Simulation summary

We ran r²SCAN on a neutral F vacancy (VF) (site 1 of 6) in triclinic Ag3SbF12 [#2] (32-atom supercell) and found that its mean outward shift of the defect site's first shell of neighbours is 0.136 Å and its largest shift of a host atom is 0.384 Å. We ran r²SCAN on Sc at the Mo position (ScMo) in wolframite-type MoMgO4 (1 of 4 replaced) and found that its net spin moment of the cell is 3 μB and its largest spin moment on one atom is 0.796 μB. We ran r²SCAN on rhombohedral Y8AsP3Te4 [#166] and found that its lattice constant a is 8.284 Å and its lattice constant c is 21.18 Å. When L12 Rh3V(311) (4.5 Å slab) is calculated with HSE12s, the calculated band gap is 0.00 eV. We ran HSE on neutral antisite S on the Pd sublattice (SPd) (site 1 of 2) in monoclinic Pd2SrS4 [#11] (relative to the pure elements, supercell of 28 atoms) (remark: doubtful: it includes the strain energy of another functional's geometry) and found that its defect formation energy is 2.72 eV. When I at the Te position (ITe) (site 2 of 3) in 1T'-TaTe2 (1 of 18 replaced) is calculated with r²SCAN (remark: doubtful: it includes the strain energy of another functional's geometry), the substitution energy is -0.30 eV. We ran rev-vdW-DF2 on a sheet of MoSeTe [P63mc] (1 layer) and found that its mean distance to the nearest neighbour is 2.608 Å, its height between the outermost atoms is 3.493 Å and its lattice constant a is 3.415 Å. We ran GAM on neutral antisite Ir on the Ti sublattice (IrTi) in tetragonal Ir6Ti2B [#123] (relative to the pure elements, supercell of 36 atoms) (remark: doubtful: it includes the strain energy of another functional's geometry) and found that its defect formation energy is 4.25 eV. When zircon-type ScVO4 [I41/amd] is calculated with HISS, the calculated smallest direct gap is 4.980 eV. Measurements on it find an optical gap of 3.49 eV (77 K, lowest band of the luminescence excitation spectrum). When monoclinic InAgMg2Se4(010) [#8] (10.6 Å slab) is calculated with r²SCAN+rVV10, the electron affinity is 4.24 eV. When hexagonal InCa3N3 [#176] is calculated with HSE, the calculated band gap is 1.46 eV. When a (010) film of BeZnS2 (about 12 Å thick ({10-10} on the underlying hexagonal axes), with Te for the outermost S) is calculated with HSEsol, the electron affinity is 2.69 eV. We ran GGA-PBEsol on monoclinic PdFeSb4(010) [#14] (12.7 Å slab) (remark: doubtful: the cells may differ in a second way, such as a distortion that only some of them made, so their differences needn't come from the stated change) and found that its work function is 4.29 eV. We ran GGA-PBEsol on orthorhombic MgCaSrP2 [#36] and found that its mean electron mass is 0.33 m_e. We ran PET-MAD-S 1.6 (machine-learned potential) on orthorhombic NbTi5C2As2 [#38] and found that its energy of formation is -0.99 eV/atom. When neutral antisite S on the Hg sublattice (SHg) in orthorhombic Hg2Cd4S5Te [#21] (relative to the pure elements, supercell of 24 atoms) is calculated with GGA-PBEsol, the defect formation energy is 2.09 eV. When orthorhombic Co2Cr [#63] is calculated with r²SCAN, the bulk modulus is 292 GPa. We ran HSE12s on monoclinic ReMoS2Te2 [#8] and found that its density of states within about 0.4 eV of the Fermi level is 0.164 states/eV per atom. We ran HSE on tetragonal AlIr2Ta2Sb(110) [#122] (6.4 Å slab) (remark: doubtful: it includes the strain energy of another functional's geometry) and found that its surface energy is 2.47 J/m2. When a neutral interstitial Ar atom (Ar_i) in orthorhombic Li3ClI2 [#44] (relative to the pure elements, supercell of 30 atoms) is calculated with GGA-PBEsol, the defect formation energy is 0.90 eV. When a neutral Ta vacancy (VTa) in tetragonal ordered Ta0.8Nb0.2 [#87] (25-atom host supercell, Nb-rich regime) is calculated with GGA-PBEsol, the defect formation energy is 3.28 eV. We ran PET-MAD-S 1.6 (machine-learned potential) on a neutral Rh vacancy (VRh) (site 2 of 3) in tetragonal PtRh3Y4 [#123] (relative to the pure elements, supercell of 32 atoms) and found that its defect formation energy is 1.48 eV. We ran r²SCAN+D3(BJ)-ATM on Nb substituting for Al in wurtzite AlN [P63mc] (1 in 24) and found that its substitution energy is 4.07 eV. When tetragonal Ag4Au4Pt(100) [#139] (8.5 Å slab) is calculated with HSE, the density of states within about 0.2 eV of the Fermi level is 0.235 states/eV per atom.